{"formula": "triclinic HfPtS4", "sg": "P1", "xc": "HSE06+D3(BJ)", "computed lowest direct band-gap energy E_dir [eV]": 1.792}
{"formula": "monoclinic C14H8S6", "sg": "P21/c", "case": "at 4 GPa", "xc": "PET-OMat-S+D3(BJ) (machine-learned potential)", "cell volume per atom [Å3/atom]": 10.8, "experiment": "C14H8S6 (P21/c) at ambient pressure: volume 13.42 Å³/atom (298 K, diffraction)"}
{"formula": "tetragonal Rh2V", "sg": "I4/mmm", "xc": "TM", "density of states within about 0.2 eV of the Fermi energy [states/eV per atom]": 1.158, "mean carrier speed at the Fermi energy [10⁵ m/s]": 3.959}
{"formula": "monoclinic SSe3SnW", "sg": "Pm", "xc": "PET-MAD-S 1.6 (machine-learned potential)", "remark": "doubtful: it includes the strain energy of another functional's geometry", "E_f [eV atom⁻¹]": -0.40}
{"formula": "monoclinic BiFeNa2O4", "sg": "P2/m", "case": "on the lattice of Na2TlFeO4", "xc": "DFT (r2SCAN)", "remark": "doubtful", "effective mass of electrons [mₑ]": 2.78}
{"formula": "orthorhombic BiCa2InS5", "sg": "Cmc21", "xc": "GAM", "harmonic mean of the directional hole effective masses [mₑ]": 0.679}
{"formula": "TaTcIrAl", "sg": "P4/nmm", "xc": "DFT (r2SCAN)", "ρ_calc [g/cm³]": 13.91, "average distance from each atom to its closest neighbor [Å]": 2.659}
{"formula": "MgPbMo2O8", "sg": "I-4", "xc": "revTPSS", "harmonic mean of the directional hole effective masses [mₑ]": 1.852}
{"formula": "UFe2In", "sg": "Fm-3m", "xc": "DFT (PBEsol)", "remark": "doubtful", "density of states within about 0.2 eV of the Fermi energy [states/eV per atom]": 1.619, "mean carrier speed at the Fermi energy [10⁵ m/s]": 1.656, "DOS spin polarization near EF [%]": 31.09, "largest atomic spin magnetic moment [μ_B]": 1.369}
{"formula": "cubic Mn3Pt", "sg": "Pm-3n", "xc": "DFT (PBEsol)", "E_f [eV atom⁻¹]": 0.03}
{"formula": "tetragonal AgF2LiSr2Te2", "sg": "P-4m2", "xc": "LMBJ", "harmonic mean of the directional hole effective masses [mₑ]": 0.665}
{"formula": "rhombohedral Ge3Nb2V2", "sg": "R-3m", "xc": "DFT (r2SCAN)", "remark": "doubtful: the run may have ended in a false, metastable or unconverged electronic or spin state", "density of states within about 0.2 eV of the Fermi energy [states/eV per atom]": 0.648}
{"formula": "rhombohedral C4VWZr2", "sg": "R-3m", "xc": "DFT (r2SCAN)", "ρ_calc [g/cm³]": 8.603, "average distance from each atom to its closest neighbor [Å]": 2.204, "cell parameter a [Å]": 3.163, "c [Å]": 31.09, "⟨d⟩ from the Zr site to its 6 NNs [Å]": 2.306}
{"formula": "rhombohedral CdS6Zn5", "sg": "R3", "case": "+4.5% uniaxial strain along [11-20]", "xc": "hybrid DFT (HSE06)", "cell volume per atom [Å3/atom]": 21.2}
{"formula": "trigonal BrFeKO6", "sg": "P312", "case": "at 5 GPa", "xc": "DFT (LDA)", "total magnetic moment per atom [μ_B/atom]": 0.22}
{"formula": "tetragonal Al2AuCuTe4", "sg": "I-4", "case": "at 2 GPa", "xc": "GW (G0W0 from r2SCAN)", "computed lowest direct band-gap energy E_dir [eV]": 1.875}
{"formula": "MnAl", "sg": "P4/mmm", "case": "-1.5% uniaxial strain along [001]", "xc": "PBEsol+SOC", "density of states within about 0.2 eV of the Fermi energy [states/eV per atom]": 0.547, "largest atomic spin magnetic moment [μ_B]": 2.249, "maximum magnitude of the site-projected orbital moment [μ_B]": 0.030, "experiment": "unstrained MnAl (τ, P4/mmm): ordered moment 1.94 μB (for Mn)"}
{"formula": "tetragonal C4Cr4Lu", "sg": "I4/m", "xc": "DFT (PBEsol)", "ρ_calc [g/cm³]": 7.767, "average distance from each atom to its closest neighbor [Å]": 1.957, "cell parameter a [Å]": 7.728, "c [Å]": 3.086, "⟨d⟩ from the Lu site to its 8 NNs [Å]": 2.521}
{"formula": "hexagonal Cl2Sn", "sg": "P63mc", "xc": "HISS", "computed E_gap [eV]": 3.50, "experiment": "Cl2Sn (Pnma): band gap 3.9 eV"}
{"formula": "monoclinic Al4Cu2Ta3", "sg": "C2/m", "xc": "DFT (PBEsol)", "cell volume per atom [Å3/atom]": 15.0}
{"formula": "monoclinic LaRb2Te4Y", "sg": "P2/m", "xc": "DFT (r2SCAN)", "E_f [eV atom⁻¹]": -1.72}
{"formula": "orthorhombic Al2AsGa2Sb3", "sg": "Fmm2", "case": "Aem2 order", "xc": "PET-OMAD-S (machine-learned potential)", "energy relative to the Pmm2 ordering [meV per atom]": -3.118}
{"formula": "orthorhombic BaIrK2O5", "sg": "Immm", "xc": "LAK", "density of states within about 0.2 eV of the Fermi energy [states/eV per atom]": 0.655}
{"formula": "tetragonal FeRu2V5", "sg": "I4/mmm", "case": "+2% uniaxial strain along [001]", "xc": "DFT (r2SCAN)", "cell volume per atom [Å3/atom]": 12.9}